Calculated properties

Formula; Space group; System; Functional; Remark; Result; measured
1T-TiSe2; -; (0001) plane strained biaxially by -2.4%; DFT (LDA); -; volume per atom 19 Å^3/atom; unstrained TiSe2 (P-3m1): volume 21.60 Å³/atom (diffraction)
SnCa2GeF8; P4mm; -; r²SCAN+rVV10; -; "mass density 4.267 g cm⁻³; average distance from each atom to its closest neighbor 2.155 Å; length of lattice vector a 4.118 Å; lattice constant c 9.716 Å; mean first-shell distance at the Ca site 2.571 Å"; -
Al2NiCo; Pmc21; -; DFT-PBEsol; -; volume per atom 12 Å^3/atom; -
delafossite AlCuO2; R-3m; +2.4% equibiaxial strain in (0001), other strain components zero; DFT-PBE; without LO-TO splitting; ω_max(Γ) 702 cm^-1; unstrained AlCuO2 (delafossite 3R, R-3m): highest zone-centre phonon 773 cm⁻¹ (powder, 300 K, Raman spectroscopy)